{"compound": "SnSiO4", "space_group": "F-43m", "method": "PBE", "mean atomic volume [Å³/atom]": 22.9}
{"compound": "manganous sulfate (MnSO4)", "space_group": "Cmcm", "system": "+2.4% uniaxial strain along [010]", "method": "SevenNet-0 (machine-learned potential)", "mean atomic volume [Å³/atom]": 12.9, "experiment": "unstrained MnSO4 (Cmcm): volume = 12.09 Å³/atom (diffraction)"}